Simulation summary

Cd3HgSTe2Se (Cm), neutral Se vacancy, 32-atom cell by rev-vdW-DF2 -> calculated widest gap near the Fermi level 0.593 eV, calculated gap between filled and empty levels 0.593 eV
Cl2 Cs1 Na1 (R-3m), (11-20) surface plane, thickness t = 6.7 Å by PBE -> electron affinity 1.50 eV
monoclinic LaTaO4 by SevenNet-0 (machine-learned potential) -> formation energy -3.30 eV/atom
CdI2-type SnSe2, nanosheet, 2-layer stack by HSE06@PBE -> electron affinity 5.15 eV; vs expt.: SnSe2 (P-3m1): electron affinity = 5.18 eV (n-type)
B-Ta2O5, (001) surface plane, thickness t = 5.4 Å by PBEsol -> calculated smallest direct gap 2.745 eV; vs expt.: bulk Ta2O5 (Amm2): band gap = 4.0 eV (powder, diffuse reflectance)
Ni3 Te2 (P21/m), (010) surface plane, thickness t = 7.5 Å by r2SCAN -> density of states within about 0.2 eV of the Fermi level 0.922 states/eV per atom
As7 Ga4 In3 (Cm), neutral gallium antisite on the indium site (site 2 of 3), 42-atom supercell, referenced to the pure elements by PBEsol (remark: doubtful: it includes the strain energy of another functional's geometry) -> formation energy -0.20 eV
LaRu3Si2 (P6/mmm), Ba substituting for La, 1 in 6 by RPBE (remark: doubtful: it includes the strain energy of another functional's geometry) -> substitution energy 2.17 eV